{"formula": "YOCl", "sg": "Pmmn", "xc": "r2SCAN+D3(BJ)", "electron band mass [m₀]": 0.90}
{"formula": "Sr6IrO", "sg": "P-31m", "xc": "SevenNet-l3i5 (machine-learned potential)", "minimum optical phonon frequency ω_min at the Γ point (imaginary modes negative) [cm^-1]": 32.65}
{"formula": "Ti6RuTeSe", "sg": "P-62c", "xc": "PET-OMat-S (machine-learned potential)", "compression modulus [GPa]": 127}
{"formula": "Zr2TiS4Se2", "sg": "P3m1", "case": "+2% uniaxial strain along [11-20]", "xc": "SevenNet-l3i5+D3(BJ) (machine-learned potential)", "mean atomic volume [Å³ per atom]": 21.8}
{"formula": "GaIn3N2Sb2", "sg": "Pm", "xc": "r2SCAN+rVV10", "N(E) within ~0.2 eV of EF [states/eV per atom]": 0.256}
{"formula": "beta-BeO", "case": "-3% uniaxial strain along [100], other dimensions held", "xc": "r2SCANh", "calculated electronic band gap [eV]": 9.32, "expt.": "unstrained BeO (P63mc): band gap = 10.5 eV"}
{"formula": "Sn3Pb2Si", "sg": "P3m1", "xc": "r2SCAN", "mean atomic volume [Å³ per atom]": 34.6}
{"formula": "TiMo2Al2", "sg": "P4/mbm", "case": "-3.6% biaxial strain in the (110) plane, other dimensions held", "xc": "PBEsol", "N(E) within ~0.2 eV of EF [states/eV per atom]": 0.368, "E(ε) − E(0) [meV/atom]": 58.38, "mean in-plane normal stress in the tension-positive convention [GPa]": -18.56}
{"formula": "MnHfF6", "sg": "Fm-3m", "case": "spins tetrahedral", "xc": "HSE06", "calculated electronic band gap [eV]": 6.12}
{"formula": "Pd2CuIn", "sg": "P4/mmm", "case": "+2% biaxial strain in the (110) plane, other dimensions held", "xc": "r2SCAN+SOC", "remark": "doubtful", "⟨vF⟩ [10⁵ m/s]": 5.870}
{"formula": "Ba2AgIn4Al3", "sg": "P-4m2", "xc": "PBEsol", "mean atomic volume [Å³ per atom]": 25.7}
{"formula": "Zr4TiC4", "sg": "I4/m", "xc": "PBEsol", "minimum optical phonon frequency ω_min at the Γ point (imaginary modes negative) [cm^-1]": 212.5}
{"formula": "C2H6N10O2", "sg": "P-1", "case": "at 2 GPa", "xc": "rVV10", "mean atomic volume [Å³ per atom]": 8.2, "expt.": "C2H6N10O2 (P-1) at ambient pressure: volume = 8.73 Å³/atom (153 K, diffraction)"}
{"formula": "Na2OsCl6", "sg": "R-3", "case": "-1.5% biaxial strain in the (0001) plane", "xc": "PBEsol+SOC", "highest spin moment of any atom [μB]": 1.057, "maximum absolute local orbital moment [μB]": 0.355}
{"formula": "TbPtC2", "sg": "Amm2", "case": "+2% uniaxial strain along [100], other dimensions held", "xc": "r2SCAN", "remark": "doubtful: the cells may be in different spin or electronic states, so their differences needn't come from the stated change", "magnetization M [μB/atom]": 1.46}
{"formula": "Ta2PdS6", "sg": "C2/m", "case": "+1.5% biaxial strain in the (001) plane", "xc": "r2SCAN+D3(BJ)", "largest Ta–ligand distance in the first coordination shell [angstrom]": 2.596, "strain perpendicular to the (001) plane [%]": -0.372}
{"formula": "Ba3Tl2O6", "sg": "I4/mmm", "xc": "SevenNet-0 (machine-learned potential)", "E_f [eV/atom]": -1.80}
{"formula": "Ta2Nb3Ti2", "sg": "R-3m", "xc": "AM05", "mean atomic volume [Å³ per atom]": 17.3}
{"formula": "C7H5IO2", "sg": "P21", "case": "at 3 GPa", "xc": "r2SCAN+D3(BJ)", "largest H–ligand distance in the first coordination shell [angstrom]": 1.084, "volumetric change [%]": -13.63}
{"formula": "CrV2Te4", "sg": "C2/m", "xc": "PBEsol+DMFT", "highest long-lived on-site d-electron moment in the paramagnetic (PM) phase [μB]": 3.369, "highest instantaneous on-site magnetic moment of the d electrons [μB]": 3.608}
{"formula": "cubic SrNbO3", "case": "at 10 GPa", "xc": "MS0", "N(E) within ~0.2 eV of EF [states/eV per atom]": 0.223}
{"formula": "Na2Li2RhO4", "sg": "C2/m", "xc": "PBEsol", "mean atomic volume [Å³ per atom]": 11.0}
{"formula": "PtF3", "sg": "P321", "xc": "r2SCAN", "N(E) within ~0.4 eV of EF [states/eV per atom]": 0.367}
{"formula": "InSnCrF6", "sg": "P3", "xc": "PBEsol+DMFT", "highest long-lived on-site d-electron moment in the paramagnetic (PM) phase [μB]": 2.957, "highest instantaneous on-site magnetic moment of the d electrons [μB]": 3.038}
{"formula": "SrCuSb", "sg": "P4/nmm", "case": "on the lattice of SrCuBi", "xc": "HSE06", "calculated electronic band gap [eV]": 0.00}
{"formula": "Ag2CdSiSSe3", "sg": "Cm", "xc": "LDA", "harmonic mean of the directional hole effective masses [m₀]": 0.662}
{"formula": "VB2F8", "sg": "C2/m", "xc": "OFR2", "highest spin moment of any atom [μB]": 2.696}
{"formula": "SrCaSnPbTe4", "sg": "P2/m", "case": "+3% uniaxial strain along [010], other dimensions held", "xc": "MVS", "electron band mass [m₀]": 0.28}
{"formula": "Cu4Ni2SiGeO10", "sg": "Cm", "case": "+2.25% uniaxial strain along [001]", "xc": "r2SCAN", "remark": "doubtful: two programs disagree under PBEsol", "magnetization M [μB/atom]": 0.44}
{"formula": "Mg4IrPdIn2", "sg": "P-6m2", "xc": "r2SCAN", "mean atomic volume [Å³ per atom]": 19.5}
{"formula": "OsO2F4", "sg": "P61", "case": "+1.5% biaxial strain in the (0001) plane", "xc": "rVV10", "electron band mass [m₀]": 3.58}
{"formula": "W2NiPt", "sg": "P4/mmm", "xc": "r2SCAN", "mass per unit volume [g/cm^3]": 18.02, "mean nearest-neighbour distance [angstrom]": 2.659}